According to DFT (r2SCAN), h-BN [P63/mmc] has a computed smallest direct gap of 4.177 eV. As measured, BN (hexagonal (h-BN), P63/mmc) has a smallest direct gap of 6.45 eV (film, doped, 300 K, photocurrent excitation spectroscopy). At the DFT-PBEsol level, VWN2 [Pmm2] shows a bulk modulus of 378 GPa. According to PBE0@PBE, K2NaGaAs2 [Ibam] has a computed band gap of 2.3 eV. At the hybrid DFT (HSE06) level, ordered AlSe₀.₇₅S₀.₂₅ [P3m1] shows a computed smallest direct gap of 3.069 eV.